monoclinic Rb2HfCl2I4 (C2/m, monoclinic), +1% uniaxial strain parallel to [100] by HSEsol => calculated direct band gap 3.281 eV, total energy per atom referenced to zero strain 0.226 meV atom⁻¹, axial stress under uniaxial loading (tensile positive) 0.195 GPa
tetragonal LuSc3S4F4 (I4mm, tetragonal), under biaxial strain of +1.5% in the (110) plane by PBEsol => calculated direct band gap 0.544 eV
CaAg2S2 (I41/amd), on the lattice of SrAg2S2 by PBEsol => calculated direct band gap 1.902 eV
SrZrO3 (Pnma), +4.5% shear strain between [010] and [100] by HISS => calculated direct band gap 6.078 eV
monoclinic Sr2YSbO6 (C2/m, monoclinic), constrained to the Sr2ScSbO6 lattice by DD-RSH-CAM+SOC => calculated direct band gap 8.392 eV
ICl3 (P-1) by HSE06+D3 => calculated direct band gap 2.996 eV
rutile SnO2, uniaxially strained by +1.6% along [110], zero transverse strain by AM05 => calculated direct band gap 0.789 eV [lab value: unstrained SnO2 (P42/mnm): band gap 3.6 eV (300 K, optical)]
orthorhombic CsAlH2 (Cmcm, orthorhombic) by LDA => calculated direct band gap 0.779 eV